[HSE06 + spin-orbit coupling] rhombohedral CsNbF6 (R-3), hole carriers (remark: The holes are so heavy that they may hop rather than move in bands, which the calculation assumes): thermoelectric power at 900 K and a carrier density of 1e+18 cm⁻³ = 936 μV/K, thermoelectric power at 900 K and a carrier density of 1e+19 cm⁻³ = 738 μV/K, thermoelectric power at 900 K and a carrier density of 1e+20 cm⁻³ = 540 μV/K, thermoelectric power at 900 K and a carrier density of 1e+21 cm⁻³ = 341 μV/K
[r²SCAN] monoclinic CaLa2B10O19 (C2): hull distance = 0.0 meV atom⁻¹, cohesive energy = 6.86 eV atom⁻¹, volumetric mass density = 3.66 g/cc; vs experiment: density = 3.665 g/cm³ (single crystal, calculated from X-ray cell)
[r²SCAN] cubic PtIn6Ga2O8 (Fm-3m): average Pt vibrational frequency ωav = 160 cm⁻¹, average In vibrational frequency ωav = 150 cm⁻¹, average Ga vibrational frequency ωav = 233 cm⁻¹, average O vibrational frequency ωav = 410 cm⁻¹
[r²SCAN] triclinic CuV3O8 (P-1): atomic volume = 13 Å³/atom
[r²SCAN] orthorhombic La2Zr2O7 (Cmc2_1) (remark: signs depend on the cell's orientation): linear electrooptic coefficient r13 (ionic term) = 4.03 pm/V, linear electrooptic coefficient r23 (ionic term) = 3.53 pm/V, linear electrooptic coefficient r51 (ionic term) = 0.31 pm/V, linear electrooptic coefficient r33 (ionic term) = 0.45 pm/V, linear electrooptic coefficient r42 (ionic term) = 0.02 pm/V
[r²SCAN] trigonal In2TeO6 (P321): frequency of the highest polar LO mode = 757 cm⁻¹
[GGA-PBEsol] rhombohedral Y2FeRu3 (R-3m): λep (minority spin) = 0.94, minority-spin transport electron-phonon coupling constant = 0.87
[HSE06 + spin-orbit coupling] monoclinic BaZr(AsO4)2 (C2/m), hole carriers: thermoelectric power at 300 K and a carrier density of 1e+18 cm⁻³ = 727 μV/K, thermoelectric power at 300 K and a carrier density of 1e+19 cm⁻³ = 528 μV/K, thermoelectric power at 300 K and a carrier density of 1e+20 cm⁻³ = 331 μV/K, thermoelectric power at 300 K and a carrier density of 1e+21 cm⁻³ = 139 μV/K
[r²SCAN + spin-orbit coupling] zircon-type HoVO4, hole carriers: thermoelectric power at 300 K and a carrier density of 1e+18 cm⁻³ = 720 μV/K, thermoelectric power at 300 K and a carrier density of 1e+19 cm⁻³ = 522 μV/K, thermoelectric power at 300 K and a carrier density of 1e+20 cm⁻³ = 325 μV/K, thermoelectric power at 300 K and a carrier density of 1e+21 cm⁻³ = 147 μV/K
[r²SCAN+rVV10] monoclinic Sn3Se2S2 (C2/m), temperature: 300 K: phonon thermal conductivity in the a direction inside one 100 nm grain = 0.97 W/(m K), lattice thermal conductivity along the b axis within a single 100 nm grain = 1.9 W/(m K), intragranular κ_lat along the c axis (grain size 100 nm) = 0.52 W/(m K)
[r²SCAN+rVV10] monoclinic AgBiO2 (P2_1/m): atomic volume = 17 Å³/atom
[r²SCAN] trigonal Ba3MgSi2O8 (P-3): rms atomic displacement of barium per Cartesian direction at 298 K = 0.092 Å, rms atomic displacement of magnesium per Cartesian direction at 298 K = 0.079 Å, rms atomic displacement of silicon per Cartesian direction at 298 K = 0.068 Å, rms atomic displacement of oxygen per Cartesian direction at 298 K = 0.112 Å
[r²SCAN] monoclinic La2NSeF (C2/m): vibrational Helmholtz energy A_vib at 50 K = 38 meV atom⁻¹, vibrational Helmholtz energy A_vib at 100 K = 34 meV atom⁻¹, vibrational Helmholtz energy A_vib at 200 K = 17 meV atom⁻¹, vibrational Helmholtz energy A_vib at 298 K = -11 meV atom⁻¹, vibrational Helmholtz energy A_vib at 600 K = -138 meV atom⁻¹, vibrational Helmholtz energy A_vib at 1000 K = -364 meV atom⁻¹
[r²SCAN+rVV10] CsCl-type BaS: atomic volume = 28 Å³/atom; vs experiment: BaS (Fm-3m): volume = 32.58 Å³/atom (diffraction)
[HSE06 + spin-orbit coupling] Ga2SnTe (I-42d), electrons: thermoelectric power at 900 K and a carrier density of 1e+18 cm⁻³ = -398 μV/K, thermoelectric power at 900 K and a carrier density of 1e+19 cm⁻³ = -299 μV/K, thermoelectric power at 900 K and a carrier density of 1e+20 cm⁻³ = -188 μV/K
[r²SCAN] orthorhombic SrCaSn2O6 (Pmc2_1): square root of the a-axis mean-square displacement of Sn at 298 K = 0.053 Å, r.m.s. amplitude of vibration of tin parallel to the b axis at 298 K = 0.054 Å, u_rms,∥c(Sn, 298 K) = 0.053 Å, square root of the a-axis mean-square displacement of O at 298 K = 0.085 Å, r.m.s. amplitude of vibration of oxygen parallel to the b axis at 298 K = 0.082 Å, u_rms,∥c(O, 298 K) = 0.084 Å